DFT results

Formula & Space group & Functional & Remark & Enthalpy of formation [eV per atom] & lab value \\
\hline
rhombohedral RhCsF$_6$ & No. 148 & r2SCAN & - & -2.09 & - \\
monoclinic Ta$_2$ScLuO$_8$ & No. 3 & MS-PBEl & - & -3.14 & - \\
tetragonal Zn$_2$CdSSe$_2$ & No. 119 & PBEsol & - & -0.65 & - \\
tetragonal ZnCdMg$_6$S$_8$ & No. 123 & HSE06 & - & -1.35 & - \\
rhombohedral SnZnO$_3$ & No. 155 & r2SCAN & - & -1.72 & - \\
triclinic KCsSb$_2$STe$_2$Se & No. 1 & r2SCAN & - & -0.72 & - \\
tetragonal GaZr$_2$ & No. 139 & N12 & - & -0.42 & GaZr2 (I4/mcm): formation enthalpy -160 kJ/mol (give or take 0.022, by direct synthesis calorimetry) \\
monoclinic CaK$_2$I$_4$ & No. 12 & PBEsol & - & -1.70 & - \\
hexagonal Hf$_5$Sc & No. 189 & OFR2 & - & -0.01 & - \\
ZrSn2S3Se3 & P3m1 & HSE06+D3(BJ) & - & -0.94 & - \\
Ta3V2CN4 & P3m1 & SCAN & doubtful: it includes the strain energy of another functional's geometry & -1.07 & - \\
PbNb2O6 & C2/m & PBEsol & - & -2.42 & - \\
tetragonal Ni$_2$PdRhGe$_2$ & No. 99 & MACE-MPA-0 (machine-learned potential) & - & -0.44 & - \\
trigonal Ag$_2$MgTe$_2$ & No. 164 & SCAN & doubtful: it includes the strain energy of another functional's geometry & -0.39 & - \\
monoclinic CdLi$_2$GeSe$_2$Te$_2$ & No. 5 & PBEsol & - & -0.59 & - \\
Pd3Pt2AuIn6 & Immm & HSE06 & - & -0.59 & - \\